First-principles data

According to DFT (PBEsol), β-Ge3N4 (P63/m) (+1.5% biaxial strain in the (0001) plane, other dimensions held) has a computed band gap of 1.60 eV.

At the DFT (PBEsol) level, Ba₃Al₂Pb₂ (Immm) (on the lattice of Ba3Al2Sn2) shows a computed band gap of 0.00 eV.

According to PBE0@PBE, Cd₂ZnCl₆ (P3̄m1) has a computed band gap of 5.76 eV.

According to HSE06@PBE, PbZrO₃ (Amm2) (+0.8% biaxial strain in the (010) plane) has a computed band gap of 3.73 eV.

According to DFT (PBEsol), MgH₂TeO₅ (C2/c) has a computed band gap of 2.46 eV.

At the revPBE level, Ba₂Mn₃As₂O₂ (I4̄m2) (-3% uniaxial strain along [110], other dimensions held) shows a computed band gap of 0.00 eV.

According to GW (G₀W₀@PBE), rocksalt AgCl (Fm3̄m) has a computed band gap of 2.30 eV. Measurements on it find a band gap of 3.2 eV (indirect).

At the DFT-LDA level, InAl₂NAs₂ (I4̄m2) shows a computed band gap of 0.00 eV.

At the B3LYP level, AlB3N2P2 (R3m) (at 9 GPa) shows a computed band gap of 2.22 eV.

According to HSE06@PBE, Cs4SnS4 (P-43m) (+3.6% biaxial strain in the (001) plane) has a computed band gap of 3.33 eV.

According to LDA (VWN), CoGe (R3̄m) (+1% biaxial strain in the (11-20) plane) has a computed band gap of 0.00 eV. Measurements on unstrained CoGe (P213) find a band gap of 0 eV (metallic, no gap).

According to HSE06 hybrid DFT, a sheet of HfSe2 has a computed band gap of 1.16 eV.

At the DFT (PBE) level, PrCuO2 (R-3m) (-2% uniaxial strain along [1-100]) shows a computed band gap of 0.00 eV.

At the MS2 level, InAl2PAs2 (Imm2) (on the lattice of GaAl2PAs2) shows a computed band gap of 1.75 eV.

At the LDA+SOC level, MoCrSi₂ (P2₁) (+1.6% biaxial strain in the (100) plane) shows a computed band gap of 0.00 eV.

According to DFT (PBE), TaC (P3m1) has a computed band gap of 0.00 eV.

According to DFT (PBEsol), tr3-CaSi₂ (-2.4% biaxial strain in the (0001) plane) has a computed band gap of 0.00 eV. Measurements on unstrained CaSi2 (3-layer polytype, R-3m) find a band gap of 0 eV (metallic, no gap).

According to HSEsol, ordered AlP₀.₅As₀.₅ (P3m1) has a computed band gap of 1.83 eV.

At the vdW-DF-cx level, WMoS₂Se₂ (Pm) (+3% biaxial strain in the (001) plane) shows a computed band gap of 0.38 eV. As measured, WMoS2Se2 (alloy, P63/mmc) has an optical gap of 1.74 eV (nanostructure, UV-Vis absorbance).

According to GLLB-SC, KAgH2O2 (Amm2) (at 6 GPa) has a computed band gap of 1.42 eV.

At the DFT (PBE) level, RhPt₂Pd₂Au₃ (P2/m) (-3% biaxial strain in the (001) plane, other dimensions held) shows a computed band gap of 0.00 eV.

At the r2SCAN meta-GGA level, HgSbSe₂ (R3̄m) (on the lattice of NaSbSe2) shows a computed band gap of 0.00 eV.

At the DFT (PBEsol) level, HfZrTi₄N₆ (C2/m) (+1.6% uniaxial strain along [001]) shows a computed band gap of 0.00 eV.

At the DFT (PBE) level, ordered RbBr₀.₅I₀.₅ (P4/mmm) (on the lattice of Cs2BrI) shows a computed band gap of 3.64 eV.

According to DFT (PBE), La₂Y₂Si₃ (P6̄m2) has a computed band gap of 0.00 eV.

At the rev-vdW-DF2 level, Cu₂WS₄ (P4̄2m) (+1.5% biaxial strain in the (001) plane) shows a computed band gap of 1.28 eV. Experiment gives Cu2WS4 (I-42m) an optical gap of 2.1 eV (roughly, at an unstated temperature, by diffuse reflectance, on a powder).

According to GW (G₀W₀@PBE), half-Heusler VRuSb (F-43m) has a computed band gap of 0.57 eV.

At the HSE06 hybrid DFT level, ordered Cd₀.₅Hg₀.₅Te (Pmn2₁) shows a computed band gap of 0.38 eV.

According to vdW-DF-C09, CuGaI₄ (P2/m) (at 4.5 GPa) has a computed band gap of 0.00 eV.

At the WC level, willemite-II Si3N4 (I-43d) shows a computed band gap of 3.98 eV. When Si3N4 (amorphous) is measured, the band gap is 5.0 eV (approximate value).

At the LAK level, V₂InC (P6₃/mmc) shows a computed band gap of 0.00 eV.

According to HSE06 hybrid DFT, a sheet of BN has a computed band gap of 5.63 eV.